ZrW₂N₃ (I4/mmm) | PW91 | N(E) within ~0.2 eV of E_F 0.498 states/eV per atom
La5YO9 (P3m1) | SevenNet-l3i5 (machine-learned potential) (remark: without LO-TO splitting) | highest Γ-point phonon frequency 554 cm⁻¹
Al4N3P (Pm), +1.5% biaxial strain in the (001) plane, other dimensions held | optB88-vdW | theoretical minimum direct energy gap 0.605 eV
wurtzite SiGe (P6₃mc) | DFT-PBEsol (remark: without LO-TO splitting) | highest Γ-point phonon frequency 405 cm⁻¹; vs experimental value: Si0.5Ge0.5 (diamond-type random alloy, Fd-3m): highest zone-centre phonon 490 cm⁻¹ (film, 300 K, Raman scattering)
PbZnSeTe (Pmm2) | PBE+D3(BJ) | E_f -0.3 eV/atom
Li₈HfO₆ (R3̄) | DFT-PBE (remark: doubtful) | conduction-band effective mass 1.52 m_0
SnSi₅Ge₆ (Cm), uniaxial strain ∥ [100]: -2.4% | DFT-PBE (remark: doubtful: the gap is so narrow that the bands may be inverted) | orientationally averaged effective hole mass (harmonic average) 0.127 m_0
LuH3O3 (P63) | DFT-PBEsol | orientationally averaged effective hole mass (harmonic average) 1.060 m_0
CoNi₂Si₆ (Immm) | DFT-PBE | N(E) within ~0.2 eV of E_F 0.134 states/eV per atom
gallium monophosphide (GaP) (P6₃mc), same cell size and shape as GaAs | PET-MAD-S 1.6+D3(BJ) (machine-learned potential) | K_0 49 GPa; vs experimental value: unstrained GaP (F-43m): bulk modulus 89.8 GPa (adiabatic, ultrasonic)
MgZnO₂ (R3m), external pressure of 0.5 GPa | DFT-PBEsol | ε_s 8
Ag₂CuSn (P3m1), external pressure of 5 GPa | DFT-PBE | N(E) within ~0.2 eV of E_F 0.327 states/eV per atom | mean Fermi velocity ⟨v_F⟩ 9.472 10⁵ m/s